DFT results

r2SCAN+rVV10 gives zinc molybdenum oxide in I4_1/a a mean atomic volume of 10.9 Å^3/atom. Experiment gives ZnMoO4 (P-1) a volume of 14.27 Å³/atom (diffraction).